Simulation summary

DFT-PBE run on CdZnIn4O8 in F-43m, neutral Zn-on-In antisite, 28-atom cell, from the pure elements finished: E_f = 2.24 eV
DFT-PBEsol run on (11-20) CuPt-ordered InSb0.5As0.5 surface, 6.7 Å thin film finished: ionization potential (IP) = 4.75 eV
DFT-PBEsol run on orthorhombic Na2GeO3 (sodium metagermanate) in No. 36, substitutional boron on the germanium site, 1 out of 6 finished: a-axis lattice constant = 10.70 Å, b-axis length = 6.236 Å, lattice parameter c = 4.873 Å, mean dopant–neighbour distance over the 4 closest atoms = 1.486 Å, change in cell volume per atom = -2.846 %
PBE+D3(BJ) run on hexagonal MoPBr in No. 186, two-dimensional crystal, 2-layer (remark: doubtful) finished: workfunction = 3.36 eV
PET-MAD-S 1.6 (machine-learned potential) run on tetragonal TaTe4 (tantalum tetratelluride) in No. 124 finished: cell volume per atom = 30.3 Å3/atom; vs observed: TaTe4 (P4cc): volume 28.89 Å³/atom (diffraction)
r2SCAN+rVV10 run on monoclinic WGeSi in No. 8, substitutional antimony on the germanium site (site 3 of 5), 6.67% Sb substitution finished: density of states N(E) averaged over approximately EF ± 0.4 eV = 0.163 states/eV per atom
DFT-PBE run on (110) cubic BeCoNiGe surface in No. 216, 5.8 Å thin film finished: density of states N(E) averaged over approximately EF ± 0.2 eV = 0.535 states/eV per atom, maximum spin magnetic moment on a single atom = 0.000 Bohr magnetons
RPBE run on monoclinic ordered Ta0.5Nb0.5N in No. 7 finished: formation energy from the elements = -0.96 eV atom⁻¹